Computed values

crystal  symmetry  theory  remark  atomic volume [Å³/atom]  expt.
ordered PbSe0.5Te0.5  P4/nmm, no. 129  DFT (PBEsol)  -  31  -
MgS2  Pa-3, no. 205  SevenNet-0 (machine-learned potential)  -  20  -
CoLaGeN  P4/nmm, no. 129  DFT (PBEsol)  -  16  -
As2S2Se  P21/c, no. 14  MACE-MPA-0+D3(BJ) (machine-learned potential)  doubtful: it relaxed to a cell whose proportions differ from the given one's by over 8%  24  -
SrIr2O6  P-31m  r²SCAN-L  -  14  -
MoV2B4  Immm, no. 71  DFT (PBEsol)  -  9  -
TaW  R3  SG4  -  17  -
ordered PbTe0.1S0.1Se0.8  P-1, no. 2  DFT (PBEsol)  -  29  -
TaNa2CsSe2S2  Fmm2, no. 42  r2SCAN meta-GGA  -  31  -
Hg3AgScY  P1, no. 1  PET-OMat-S (machine-learned potential)  -  23  -
beta-Ti  -  PET-OMat-S (machine-learned potential)  -  17  volume = 17.68 Å³/atom (298 K, diffraction)
V2MgO5  Cmcm, no. 63  CHGNet 0.3.0 (machine-learned potential)  -  13  -